Computed values

Crystal, Symmetry, System, measured, Functional, Result
V7O13, "P1, no. 1", -, V7O13 (P-1): volume 9.93 Å³/atom (diffraction), r2SCAN+U, V/N 10.1 Å³/atom
PbLiRbO3, "Cmcm, no. 63", (110) surface, -, r2SCAN+rVV10, ionization potential (IP) 5.15 eV